First-principles data

crystal & space group & functional & remark & average volume per atom [Å^3/atom] & measured \\
\hline
orthorhombic GaAl2P3 (gallium aluminum phosphide) & Cmc2_1, #36 & DFT-HSE06 & - & 20 & - \\
Ag & Im-3m & DFT-PBEsol & - & 17 & Ag (Fm-3m): volume 16.87 Å³/atom (diffraction) \\
AgHgSI & Pmma & BEEF-vdW & - & 32 & volume 29.06 Å³/atom (diffraction) \\
orthorhombic LaCoRhPt3 intermetallic & Imma, #74 & DFT-PBEsol & not the ground state & 17 & - \\